Computed values

Mo$_{2}$VCsO$_{8}$ (space group No. 147) by HSE06 (remark: doubtful) -> theoretical largest energy gap near the Fermi level 1.854 eV
delta-lithium aluminum oxide by B1WC -> theoretical largest energy gap near the Fermi level 7.848 eV, theoretical highest occupied to lowest unoccupied eigenvalue gap 7.848 eV
SnZn$_{2}$Se$_{4}$ (space group No. 82), Pb replacing Sn, on 1 of 5 sublattice sites by PBEsol -> theoretical largest energy gap near the Fermi level 0.494 eV, theoretical highest occupied to lowest unoccupied eigenvalue gap 0.494 eV
Li2BaSrSb2 (space group P-3m1), neutral Sr-on-Ba antisite, 24-atom cell by HISS+SOC -> theoretical largest energy gap near the Fermi level 1.252 eV, theoretical highest occupied to lowest unoccupied eigenvalue gap 1.252 eV
BaTa6O16 (space group Amm2) by SOGGA11-X -> theoretical largest energy gap near the Fermi level 5.869 eV, theoretical highest occupied to lowest unoccupied eigenvalue gap 5.869 eV
SnRb$_{2}$Te$_{5}$ (space group No. 69), Sb replacing Te (6-fold site), on 1 of 20 sublattice sites by r2SCAN -> theoretical largest energy gap near the Fermi level 0.374 eV, theoretical highest occupied to lowest unoccupied eigenvalue gap 0.374 eV
Pb6Sn2Se7Te (space group Pm), Sb substituting for Se (site 4 of 7), 1 in 14 by HSE06 -> theoretical largest energy gap near the Fermi level 0.463 eV, theoretical highest occupied to lowest unoccupied eigenvalue gap 0.000 eV
Sb$_{4}$O$_{5}$Br$_{2}$ (space group No. 14) by HSE06 -> theoretical largest energy gap near the Fermi level 3.324 eV, theoretical highest occupied to lowest unoccupied eigenvalue gap 3.324 eV; vs measured: band gap 3.4 eV (powder, UV-vis absorption edge)